Formula & Space group & Case & Method & Remark & Result & measured \\
\hline
Al4Cu5Hf & No. 123 & - & r²SCAN & - & formation enthalpy -0.21 eV per atom & - \\
Mg2LiInS4 & I-42m & - & r²SCAN+D4 & - & static εr 6.8 & - \\
ordered Ba0.5Sr0.25Ca0.25S & No. 65 & - & GW (G0W0@r²SCAN) & - & theoretical band gap 3.90 eV & - \\
strontium carbonate & No. 160 & ε_[1-100] = -1%, uniaxial & HSE & - & theoretical band gap 6.26 eV & - \\
GaNbF6 & No. 149 & (0001) biaxial strain, ε = +1.6% & SevenNet-0 (machine-learned potential) & doubtful: it relaxed to a cell whose proportions differ from the given one's by over 8% & cell volume per atom 19.3 Å³/atom & - \\
Ni4PdCr & No. 216 & - & r²SCAN & not the ground state & formation enthalpy 0.08 eV per atom & - \\
ordered SnS0.375Se0.125Te0.5 & No. 166 & - & PET-OMat-S (machine-learned potential) & - & arithmetic mean of the Voigt and Reuss shear moduli 21.32 GPa; VRH-averaged elastic modulus E 55.32 GPa; c11 74.85 GPa; c12 28.56 GPa; c13 37.11 GPa; c33 56.17 GPa & - \\
BeMgGe2P4 & No. 82 & - & LDA & - & cell volume per atom 19.2 Å³/atom & - \\
ScYRb2Se4 & No. 10 & - & vdW-DF2 & - & cell volume per atom 31.2 Å³/atom & - \\
rocksalt gallium telluride & No. 225 & (001) biaxial strain, ε = +1.5% & LDA & without LO-TO splitting & top zone-centre optical mode 111 cm-1 & unstrained GaTe (monoclinic, C2/m): highest zone-centre phonon 283.8 cm⁻¹ (angle-resolved polarized Raman) \\
B4N2PAs & No. 160 & ε_[0001] = -1%, uniaxial & HSE & - & cell volume per atom 9.1 Å³/atom & - \\
VGaRu2 & P4/mmm & - & HSE12s & without LO-TO splitting & top zone-centre optical mode 282 cm-1 & - \\